First-principles data

Crystal; Space group; System; expt.; Theory; Remark; Result
Ru7Ir; P-6m2; -; -; r²SCAN; -; "ρ 13.75 g/cc; nearest-neighbor distance averaged over all atoms 2.639 angstrom; unit-cell edge length a 2.707 angstrom; unit cell dimension c 17.12 angstrom; avg. NN distance at the Ir site (12 neighbors) 2.697 angstrom"
CdK2S4Sn; I-4; -; CdK2S4Sn (monoclinic): band gap 2.2 eV; SCAN+rVV10; -; calculated energy band gap 2.3 eV
InTe; R3m; -4.5% biaxial strain in the (0001) plane, other dimensions held; unstrained InTe (tetragonal TlSe-type, I4/mcm): band gap 0.4 eV (77 K, scanning tunnelling spectroscopy); MVS; -; calculated energy band gap 1.5 eV
rhombohedral perovskite lanthanum aluminum oxide; -; -; volume 10.85 Å³/atom (diffraction); PET-OMAD-S (machine-learned potential); -; mean atomic volume 11 Å3/atom
O6SeSr2Zn; Fm-3m; -; -; PBEsol; -; "Poisson's ratio νH in the Hill approximation 0.270; isotropic aggregate VP 6.441 km s⁻¹; polycrystalline shear wave velocity 3.617 km s⁻¹; Debye temperature derived from elastic moduli 530.9 K"
aluminium niobate (AlNbO4); I41md; -; -; TM; -; conduction-band effective mass 2.12 m_e
Ag2As3CuSr3; R32; pressure: 4 GPa; -; HSE06; without LO-TO splitting; ω_max(Γ) 237 cm⁻¹
AcCsSeTe; R3m; -1.6% [0001] uniaxial strain; -; HSE06; -; calculated energy band gap 2.7 eV
AlBPSb; R3m; -; -; LAK; -; calculated energy band gap 1.3 eV
sodium bismuth tetrafluoride (NaBiF4); I41/amd; lattice parameters set to AgBiF4 values; -; HSE12s; -; calculated direct band gap 6.419 eV
AlGa2Sb4Sc; C2/m; -; -; r²SCAN; -; lowest zone-centre optic mode frequency (negative when imaginary) 47.39 cm⁻¹
C4HfNbTi2; Cmmm; -; -; r²SCAN; -; "unit-cell edge length a 6.311 angstrom; lattice parameter b 8.890 angstrom; unit cell dimension c 3.151 angstrom; ρ 7.798 g/cc; nearest-neighbor distance averaged over all atoms 2.212 angstrom"
N2TaY; R-3m; -; -; HSE12s+SOC; -; calculated energy band gap 0.0 eV
CSn7; Pmm2; -; -; HSE06; -; lowest zone-centre optic mode frequency (negative when imaginary) 37.62 cm⁻¹
NSnTi2; R3m; -; -; OFR2; -; formation energy -1.2 eV/atom
monoclinic digallium triselenide; -; +4.5% equibiaxial strain in (010), other strain components zero; -; PBEsol; -; "ΔE vs. the undeformed cell 24.79 meV/atom; direction-averaged in-plane stress σip (positive for tension) 3.242 GPa"
Ca4O5Pb; I4/m; -; -; SevenNet-l3i5 (machine-learned potential); -; "G_Hill 56.31 GPa; isotropic Young's modulus in the Voigt–Reuss–Hill (VRH) scheme 141.0 GPa; Poisson's ratio νH in the Hill approximation 0.252; isotropic aggregate VP 5.849 km s⁻¹; polycrystalline shear wave velocity 3.367 km s⁻¹; Debye temperature derived from elastic moduli 451.8 K"
B8CdTa3; P6/mmm; -; -; HSE06; doubtful: it includes the strain energy of another functional's geometry; formation energy -0.4 eV/atom
CTaTiZn; R3m; -; -; TM; -; calculated energy band gap 0.0 eV
Ag2SbTi; P4/mmm; lattice parameters set to TiCu2Sb values; -; PBEsol; -; "ρλ figure of merit for basal-plane transport 11.39 10⁻¹⁶ Ω m²; ρ0λ along c 20.44 10⁻¹⁶ Ω m²"
Ag3LiRu2Sc6; I4mm; -; -; r²SCAN; -; "density of states within about 0.4 eV of the Fermi energy 0.677 states/eV per atom; highest Γ-point phonon frequency of the simulation cell 370.2 cm⁻¹; mixing energy relative to Sc3RuAg2 and Sc3RuLi2 in the P4/mmm structure -15.98 meV/atom"
AgBiOSe; P4/nmm; -; -; r²SCAN; -; mean atomic volume 19 Å3/atom
YSc2In2N5; Cm; -; -; optB88-vdW; -; direction-averaged hole mass mh (harmonic mean) 0.535 m_e
HfNbSi; Ima2; lattice parameters set to HfWSi values; -; AM05; -; density of states within about 0.2 eV of the Fermi energy 0.558 states/eV per atom